First-principles data

Task: estimate the TASK result for NbVO5 [P4/nmm].
Answer: median photon energy of the optical transitions 6.881 eV

Q: What does WC give for InSc2YN [P4/mmm]?
A: The DOS near EF (about ±0.2 eV) is 0.480 states/eV per atom.

Task: estimate the HSE06 result for AlAu6La2 [P-3m1] (uniaxially strained by +1.6% along [0001], zero transverse strain) (remark: doubtful).
Answer: energy difference ΔE with respect to the unstrained lattice 2.399 meV per atom

Q: What does EAM (force field) give for Cu3Ag5 [I4mm]?
A: The Hill-averaged shear modulus GH is 33.22 GPa, the Hill Young's modulus EH is 90.93 GPa, the elastic constant C11 is 144.1 GPa, the elastic constant C12 is 99.42 GPa, the elastic constant C13 is 105.9 GPa and the elastic constant C33 is 129.6 GPa.

Q: What does EAM (force field) give for AgCo6Ni [P4/mmm] (pressurized to 9 GPa)?
A: The volume is 11 Å³/atom.

Task: estimate the PBEsol result for SrMnGa [P4/nmm].
Answer: elastic constant C13 26.13 GPa, elastic constant C33 42.79 GPa, elastic constant C44 25.89 GPa, max. atomic spin moment ms 3.157 μB, MAE (positive for easy axis) 0.134 meV per atom and uniaxial magnetocrystalline anisotropy constant Ku (positive for easy axis) 0.919 MJ/m³

Q: What does MS-PBEl give for SnGaTi4 [P-6m2] (+1% biaxial strain parallel to (0001))?
A: The volume is 17 Å³/atom.

Task: estimate the HSE06+D3(BJ) result for C3H6N2S [P21/c] (remark: doubtful: the cells may differ in a second way, such as a distortion that only some of them made, so their differences needn't come from the stated change).
Answer: calculated Eg (direct) 4.949 eV

Q: What does r2SCAN+D3(BJ)-ATM give for C5H4N2O2 [P21/m] (remark: doubtful)?
A: The hole effective mass (harmonic mean over directions) is 8.182 m_0.

Q: What does TASK give for Pb3Zn2S5 [I4/mmm]?
A: The hole effective mass (harmonic mean over directions) is 0.437 m_0.

Task: estimate the LDA result for IrMn2O4 [Imma] (Imma-ordered, unlike-pair fraction 46%) (remark: not the ground state; doubtful: the gap is so narrow that the bands may be crossed or inverted).
Answer: calculated band-gap energy 0.1 eV

Q: What does HSE06 give for W4TiSi3C8 [P3m1] (remark: doubtful: it includes the strain energy of another functional's geometry)?
A: The ΔEf is 0.3 eV/atom.

Q: What does MS0 give for InAgCdMgS4 [Cm] (strained +5.4% in shear between [001] and [010])?
A: The strong-absorption onset (α = 10 μm⁻¹) is 3.268 eV, the R(589 nm) is 17.80 %, the n(589 nm) is 2.445, the extinction coefficient k at 589 nm is 0.171, the n(193 nm) is 2.232 and the extinction coefficient k at 193 nm is 1.286.

Task: estimate the PBEsol result for B20 chromium monosilicide (-1.5% biaxial strain parallel to (110)).
Answer: volume 12 Å³/atom
In the lab, unstrained CrSi (P213) shows a volume of 12.33 Å³/atom (diffraction).

Task: estimate the r2SCAN+D3(BJ) result for Re2W2S5Te3 [P3m1] (+2% biaxial strain parallel to (0001)).
Answer: strain along the (0001) plane normal -1.129 %

Q: What does r2SCAN give for AlPd6Sb [Amm2]?
A: The volume is 15 Å³/atom.

Q: What does r2SCAN give for V2Ti2C3 [C2/m] (-0.75% biaxial strain parallel to (001))?
A: The d_max from C to its first coordination shell is 2.167 Å and the strain along the (001) plane normal is 0.400 %.

Task: estimate the r2SCAN result for AuCoBa4 [C2/m] (at the lattice parameters of Ba4PtAu).
Answer: mean nearest-neighbour (NN) spacing 3.075 Å and ⟨dNN⟩ (Co site, 6-fold coordination) 3.078 Å

Task: estimate the SevenNet-l3i5 (machine-learned potential) result for BiIn2IrO8 [Cmmm] (+0.8% biaxial strain parallel to (001)).
Answer: energy difference ΔE with respect to the unstrained lattice 1.269 meV per atom and average in-plane stress (tensile positive) 1.902 GPa

Task: estimate the r2SCAN result for CaLa3Se4 [Cmmm].
Answer: K0 67 GPa

Q: What does PET-MAD-S 1.6 (machine-learned potential) give for SnCdPb2Te4 [R3m] (remark: without LO-TO splitting)?
A: The top zone-centre optical mode is 129 1/cm.

Q: What does PBEsol give for V2Cu2Se3S3 [Pm]?
A: The volume is 18 Å³/atom.

Q: What does PET-OMat-S (machine-learned potential) give for SbFeO3 [Pnma] (remark: not the ground state; without LO-TO splitting)?
A: The top zone-centre optical mode is 534 1/cm.

Task: estimate the r2SCAN result for thortveitite-type magnesium pyroarsenate [C2/m] (ε_[010] = -1%, uniaxial).
Answer: calculated Eg (direct) 4.187 eV